{"formula": "Cu2GeSe3", "sg": "Cc", "xc": "PET-OMat-S (machine-learned potential)", "energy of formation [eV/atom]": -0.24, "observed": "formation enthalpy = -170 kJ/mol (at 298 K, by electromotive force measurements)"}
{"formula": "CoAsS", "sg": "Pmn21", "xc": "r²SCAN", "energy of formation [eV/atom]": -0.51}
{"formula": "Ge2Ga2S5", "sg": "P-3m1", "xc": "rev-vdW-DF2", "energy of formation [eV/atom]": -0.50}
{"formula": "Hg4SSeTe2", "sg": "I-4", "xc": "r²SCAN", "remark": "doubtful", "energy of formation [eV/atom]": -0.20}
{"formula": "CaNi5Se6", "sg": "C2/m", "xc": "r²SCAN", "energy of formation [eV/atom]": -0.48}
{"formula": "ZrVNbSb", "sg": "I4/mmm", "xc": "SOGGA", "energy of formation [eV/atom]": -0.21}
{"formula": "LiIr2CuO6", "sg": "R3", "xc": "LAK", "remark": "doubtful: it includes the strain energy of another functional's geometry", "energy of formation [eV/atom]": -1.08}
{"formula": "Sr2AuGa", "sg": "Amm2", "xc": "MACE-MPA-0 (machine-learned potential)", "remark": "doubtful: it relaxed to a cell whose proportions differ from the given one's by over 8%", "energy of formation [eV/atom]": -0.57}
{"formula": "InGa5AsSb5", "sg": "P3m1", "xc": "PBEsol+D3(BJ)", "remark": "doubtful: it includes the strain energy of another functional's geometry", "energy of formation [eV/atom]": -0.08}
{"formula": "V2CoNiSi2", "sg": "P-4m2", "xc": "revTPSS", "remark": "doubtful: it includes the strain energy of another functional's geometry", "energy of formation [eV/atom]": -0.43}
{"formula": "Ir8Pt", "sg": "I4/mmm", "xc": "PET-OMat-S (machine-learned potential)", "energy of formation [eV/atom]": 0.02}
{"formula": "NaCaAs", "sg": "F-43m", "xc": "RPA@r2SCAN", "energy of formation [eV/atom]": -0.99}
{"formula": "YCrPt6", "sg": "P4/mmm", "xc": "GGA-PBEsol", "energy of formation [eV/atom]": -0.57}
{"formula": "InAlS2", "sg": "I4/mcm", "xc": "r2SCAN+rVV10", "energy of formation [eV/atom]": -1.06}
{"formula": "GePb5C5Sn", "sg": "Pmm2", "xc": "TM", "remark": "doubtful: it includes the strain energy of another functional's geometry", "energy of formation [eV/atom]": 1.19}
{"formula": "ScPt6Zn", "sg": "P4/mmm", "xc": "SCAN+rVV10", "energy of formation [eV/atom]": -0.83}
{"formula": "Sr2Tl2Se5", "sg": "Ima2", "xc": "PET-OMAD-S (machine-learned potential)", "energy of formation [eV/atom]": -0.91}
{"formula": "TbPtC2", "sg": "Amm2", "xc": "r²SCAN", "energy of formation [eV/atom]": -0.42}
{"formula": "C3H3N7O3", "sg": "P-1", "xc": "SevenNet-0+D3(BJ) (machine-learned potential)", "remark": "doubtful: it relaxed to a cell whose proportions differ from the given one's by over 8%", "energy of formation [eV/atom]": -0.07}
{"formula": "ordered In0.5Sc0.5N", "sg": "P3m1", "xc": "SevenNet-0 (machine-learned potential)", "energy of formation [eV/atom]": -0.84}
{"formula": "FeCo8", "sg": "I4/mmm", "xc": "GGA-PBEsol", "energy of formation [eV/atom]": 0.02}
{"formula": "CrW3C2N2", "sg": "P3m1", "xc": "HSE", "energy of formation [eV/atom]": 0.00}
{"formula": "Cr3Pt4Cu", "sg": "P4/mmm", "xc": "GGA-PBEsol", "remark": "not the ground state", "energy of formation [eV/atom]": -0.18}
{"formula": "CoNiZrSi2", "sg": "F222", "xc": "HSE", "energy of formation [eV/atom]": -0.75}